DFT results

Formula  Space group  System  Functional  Remark  Result  experiment
Pb$_3$Zr$_2$SnO$_9$  No. 123  at 3 GPa  HSE  -  calculated E$_g$^dir 3.565 eV  -
Mg$_2$CdZnO$_4$  No. 12  +2% biaxial strain in the (100) plane, other dimensions held  r²SCAN  -  calculated E$_g$ 1.25 eV  -
YVN2Br2  R3m  -  PBE+D3(BJ)  -  harmonic mean of the directional hole effective masses 1.835 m0  -
AgAu$_2$  No. 63  -  DFT-LDA  doubtful: it includes the strain energy of another functional's geometry  ΔH$_f$ 0.00 eV atom⁻¹  -
rhodium monogermanide (RhGe)  No. 186  -  GGA-PBE  -  atomic volume 20.7 Å3/atom  RhGe (Pnma): volume 15.01 Å³/atom (diffraction)
GeSi2  P3m1  -  GGA-PBEsol  -  atomic volume 21.0 Å3/atom  -
HfMoTi2O8  Cmmm  -  LAK  doubtful: it includes the strain energy of another functional's geometry  ΔH$_f$ -3.20 eV atom⁻¹  -
ordered Sc$_{0.5}$In$_{0.5}$N  No. 166  +0.5% biaxial strain in the (0001) plane  GGA-PBE  without LO-TO splitting  ω$_{max}$(Γ) 588 cm-1  -
ZrTiNbN$_3$  No. 107  -0.5% biaxial strain in the (001) plane  DFT-LDA  -  D(E) averaged from about 0.2 eV below to about 0.2 eV above E$_F$ 0.428 states/eV per atom  -
ordered CoGe$_{0.4}$Si$_{0.6}$  No. 123  -  r²SCAN  doubtful  atomic volume 11.2 Å3/atom  -
PtV$_2$Nb$_2$O$_9$  No. 36  -  PBE+U  -  unit-cell edge length a 23.75 angstrom; lattice constant b 5.049 angstrom; c-axis length 5.426 angstrom  -
TeMoO$_6$  No. 87  -  GGA-PBEsol  -  atomic volume 13.1 Å3/atom  -
Ta$_2$W$_2$CN  No. 10  +1.5% uniaxial strain along [100]  r²SCAN  -  unit-cell edge length a 4.838 angstrom; lattice constant b 3.052 angstrom; c-axis length 5.293 angstrom; ρ 16.06 g/cc; mean NN distance 2.139 angstrom; minimum first-shell distance around Ta 2.149 angstrom  -
PdNiGeSi  No. 31  -1% biaxial strain in the (001) plane  GGA-PBE  -  calculated E$_g$ 0.00 eV  -
gallium(III) antimonide-I  -  -  GGA-PBE  -  empirically predicted hardness H$_V$ 4.318 GPa; longitudinal sound velocity v$_l$ (polycrystalline) 3.956 km/s; transverse wave speed c$_T$ in a polycrystalline solid 2.323 km/s; Θ$_D$ (elastic) 246.7 K  Vickers hardness 3.9 GPa, longitudinal speed of sound 4.3 km/s, transverse speed of sound 2.52 km/s, Debye temperature 266 K
Hf$_2$ZrTiN$_4$  No. 8  +0.8% biaxial strain in the (001) plane  PET-OMat-S (machine-learned potential)  -  atomic volume 11.5 Å3/atom  -
CoPb$_2$TeO$_6$  No. 225  +3% biaxial strain in the (001) plane, other dimensions held  GGA-PBE  not the ground state  magnetic moment per atom 0.30 Bohr magnetons per atom  -
half-Heusler TaFeSb  -  -  GGA-PBEsol  -  atomic volume 17.0 Å3/atom  -
1T-HfS2  P-3m1  -  r2SCAN+rVV10  without LO-TO splitting  ω$_{max}$(Γ) 335 cm-1  highest zone-centre phonon 337.4 cm⁻¹ (1T, single crystal, 300 K, Raman scattering)
ordered CdS$_{0.5}$Te$_{0.5}$  No. 156  -  PBE+D3  -  elastic tensor component C$_{44}$ 9.07 GPa; Poisson's ratio (Voigt–Reuss–Hill average) 0.386; longitudinal sound velocity v$_l$ (polycrystalline) 3.419 km/s; transverse wave speed c$_T$ in a polycrystalline solid 1.474 km/s; Θ$_D$ (elastic) 159.5 K  -
Cd$_2$HgSTe$_2$  No. 156  -  PET-MAD-S 1.6 (machine-learned potential)  -  elastic tensor component C$_{44}$ 11.72 GPa; Poisson's ratio (Voigt–Reuss–Hill average) 0.357; longitudinal sound velocity v$_l$ (polycrystalline) 3.136 km/s; transverse wave speed c$_T$ in a polycrystalline solid 1.480 km/s; Θ$_D$ (elastic) 156.4 K  -
MoCoIr  No. 74  -  r²SCAN  doubtful: it includes the strain energy of another functional's geometry  ΔH$_f$ 0.05 eV atom⁻¹  -
Cu2ScGaO4  P-3m1  -  MACE-MPA-0 (machine-learned potential)  -  frequency of the lowest Γ-point optical mode (negative values denote imaginary frequencies) 51.18 cm-1  -
MoReS4  P-6m2  at 2 GPa  PBE+D3(BJ)  -  D(E) averaged from about 0.2 eV below to about 0.2 eV above E$_F$ 0.513 states/eV per atom  -
TiMoCo$_2$Si$_2$  No. 26  at 16 GPa  GGA-PBEsol  -  maximum distance from Mo to its first-shell neighbors 2.794 angstrom; (V − V$_0$)/V$_0$ -5.865 %  -
HfSiO4  F-43m  -2.4% biaxial strain in the (001) plane  GGA-PBE  -  strain-induced change in total energy 6.561 meV per atom; average of the two in-plane principal stresses (tension taken as positive) -1.812 GPa  -
LiPt$_7$  No. 225  -  GFN1-xTB (tight binding)  -  longitudinal sound velocity v$_l$ (polycrystalline) 3.428 km/s; transverse wave speed c$_T$ in a polycrystalline solid 1.234 km/s; Θ$_D$ (elastic) 166.8 K  -
K$_2$TaNbO$_6$  No. 123  +1.5% uniaxial strain along [100]  DFT-LDA  -  frequency of the lowest Γ-point optical mode (negative values denote imaginary frequencies) -217.1 cm-1  -
HfSnS$_2$Se$_2$  No. 156  -4.5% biaxial strain in the (0001) plane, other dimensions held  PBE+D3(BJ)  -  mean NN distance 2.566 angstrom; minimum first-shell distance around Se 2.645 angstrom; maximum distance from Se to its first-shell neighbors 2.645 angstrom  -
InN  P63/mmc  -  GGA-PBEsol  -  ρ 8.267 g/cc; mean NN distance 2.349 angstrom; unit-cell edge length a 3.255 angstrom; c-axis length 5.641 angstrom; shortest In nearest-neighbor distance 2.349 angstrom  InN (P63mc): density 6.81 g/cm³ (298 K)
mercury gallium sulfide (HgGa$_2$S$_4$)  No. 111  -  HSEsol  -  calculated E$_g$^dir 2.073 eV  HgGa2S4 (I-4): smallest direct gap 2.85 eV (single crystal, 300 K, approximate, onset of direct transitions, Schottky barrier photosensitivity spectrum)
CaTiCl$_5$  No. 15  +1.5% uniaxial strain along [001]  GGA-PBEsol  -  atomic volume 25.8 Å3/atom  -